First-principles data

| crystal | symmetry | system | functional | remark | result | measured |
|---|---|---|---|---|---|---|
| Au$_3$Cr | Pm$\bar{3}$m, No. 221 | (001)-plane biaxial strain: -1% | DFT-PBEsol | - | density of states within about 0.2 eV of the Fermi level 0.471 states/eV per atom; mean Fermi velocity 4.915 10⁵ m/s; spin polarisation near the Fermi level 3.64 %; largest spin moment on one atom 3.680 μB; magnetocrystalline anisotropy per volume (positive for an easy axis) 0.561 MJ/m³; orbital moment of the most magnetic element -0.029 μB | - |
| Ru$_4$Zr$_2$NbGe$_2$Si$_2$ | Immm, No. 71 | - | BLYP | - | density of states within about 0.4 eV of the Fermi level 0.583 states/eV per atom | - |
| CaAuGa6 | P4/mmm | at 5 GPa | hybrid DFT (HSE06) | - | calculated band gap 0.00 eV | - |
| Cr7Ge | Pm-3 | - | TM | - | volume 11.5 Å³/atom | - |
| CaMgGe | P-62m | +0.8% uniaxial strain along [0001] | hybrid DFT (HSE06) | - | onset of strong absorption (10 per μm) 1.777 eV; reflectance at 589 nm 59.02 %; refractive index at 589 nm 6.034; extinction coefficient at 589 nm 3.069; refractive index at 193 nm 0.997; extinction coefficient at 193 nm 1.950 | - |
| zirconium disulfide | R$\bar{3}$m, No. 166 | - | rev-vdW-DF2 | - | bulk modulus 36 GPa | ZrS2 (P-3m1): bulk modulus 32.7 GPa (powder, synchrotron XRD without pressure medium) |
| C$_4$H$_{16}$B$_5$NO$_{11}$ | P1, No. 1 | (001)-plane biaxial strain: -0.75% | r2SCAN+D3(BJ) | doubtful: the cell isn't fully relaxed | hole mass (harmonic mean over directions) 7.751 m_e; energy relative to the unstrained cell 0.166 meV/atom; mean in-plane stress, positive in tension -0.193 GPa | - |
| Ga$_2$Sr$_2$O$_5$ | Immm, No. 71 | - | DFT-PBEsol | - | volume 20.5 Å³/atom | - |
| Ta$_2$Se$_5$ | Pmmn, No. 59 | - | HSE06+D3 | - | lattice constant a 4.731 Å; lattice constant b 15.14 Å; lattice constant c 6.500 Å; density 5.398 g/cm³; mean distance to the nearest neighbour 2.372 Å; shortest distance from Ta to its first shell of neighbours 2.244 Å | - |
| CaTl2As2 | P63/mmc | - | optB88-vdW | - | volume 29.8 Å³/atom | - |
| Re$_2$Mo$_2$S$_3$Te$_5$ | P3m1, No. 156 | external pressure of 0.5 GPa | r2SCAN+rVV10 | - | change in volume -1.257 % | - |
| SbGaO$_2$Se | P4mm, No. 99 | (001)-plane biaxial strain: -1.5% | DFT-PBEsol | - | onset of strong absorption (10 per μm) 2.079 eV; reflectance at 589 nm 34.99 %; refractive index at 589 nm 3.828; extinction coefficient at 589 nm 0.494; refractive index at 193 nm 1.677; extinction coefficient at 193 nm 2.077 | - |
| SrCaSn4O10 | P1 | - | rigid-ion Morse (force field) | - | lowest optical phonon at the zone centre (negative if imaginary) 70.63 cm⁻¹ | - |
| Cu$_2$RbCsF$_6$ | I422, No. 97 | - | DFT (r2SCAN) | - | formation energy -2.30 eV/atom | - |
| Ga$_3$BP$_4$ | I$\bar{4}$2m, No. 121 | - | M06-SX | - | calculated smallest direct gap 1.925 eV | - |
| A15 AuV$_3$ | - | - | OFR2 | - | volume 14.0 Å³/atom | AuV3 (Pm-3m): volume 15.57 Å³/atom (diffraction) |
| Pd$_3$Hf$_5$ | P4/mmm, No. 123 | - | PET-OMat-S (machine-learned potential) | - | shear modulus (Hill average) 40.14 GPa; Young's modulus (Hill average) 109.2 GPa; elastic constant C11 176.3 GPa; elastic constant C12 91.73 GPa; elastic constant C13 117.7 GPa; elastic constant C33 161.2 GPa | - |
| Ga$_3$Sc$_2$YN$_6$ | Cm, No. 8 | at the lattice parameters of YSc$_2$In$_3$N$_6$ | DFT (LDA) | doubtful: a control may not isolate what it is meant to, or may not be quite as described | hole mass (harmonic mean over directions) 0.648 m_e | - |
| NbTiGe$_2$Si$_2$ | C2, No. 5 | - | DFT (r2SCAN) | - | shortest distance from Ti to its first shell of neighbours 2.608 Å; longest distance from Ti to its first shell of neighbours 3.314 Å | - |
| ScOF | Pmmn | - | SevenNet-l3i5+D3(BJ) (machine-learned potential) | - | formation energy -3.78 eV/atom | - |
| TaAg$_3$SSe$_3$ | R3m, No. 160 | (11$\bar{2}$0)-plane biaxial strain: -1% | hybrid DFT (HSE06) | - | calculated smallest direct gap 3.076 eV; hole mass (harmonic mean over directions) 0.681 m_e; energy relative to the unstrained cell 0.771 meV/atom; mean in-plane stress, positive in tension -0.370 GPa | - |
| yttrium disulfide | C2/m, No. 12 | at the lattice parameters of LuS$_2$ | revM11 | - | calculated band gap 7.83 eV | - |
| C$_{30}$H$_{16}$N$_9$ | P$\bar{1}$, No. 2 | external pressure of 1 GPa | DFT (LDA) | - | calculated band gap 0.00 eV | - |
| CdNaI$_3$ | R$\bar{3}$, No. 148 | (0001)-plane biaxial strain: +1% | vdW-DF2 | - | volume 40.1 Å³/atom | - |
| karrooite (magnesium dititanate) | - | - | DFT-PBEsol | doubtful | mean electron effective mass 1.74 m_e | - |
| GaAlFe$_2$Cr$_4$ | Pmmn, No. 59 | (010)-plane biaxial strain: -2% | MS-PBEl | - | density of states within about 0.4 eV of the Fermi level 0.691 states/eV per atom | - |
| ZrPd5In | P4/mmm | - | DFT (LDA) | - | volume 16.6 Å³/atom | - |
| Bi$_2$SnCaO$_8$ | Imm2, No. 44 | - | mBEEF | doubtful: it includes the strain energy of another functional's geometry | energy relative to the Cmmm order 41.33 meV/atom | - |
| Ru$_6$PtNi | P4/nmm, No. 129 | - | SevenNet-0 (machine-learned potential) | - | formation energy 0.05 eV/atom | - |
| C$_7$H$_3$F$_2$P | P2$_1$/m, No. 11 | - | AK13 | doubtful | hole mass (harmonic mean over directions) 5.157 m_e | - |
| Hf5Si3 | P63/mcm | - | DFT (r2SCAN) | - | volume 18.3 Å³/atom | - |
| PdFeSe$_4$ | C2/m, No. 12 | spin spiral, turn angle 120° | DFT (LDA) | - | largest spin moment on one atom 1.204 μB | - |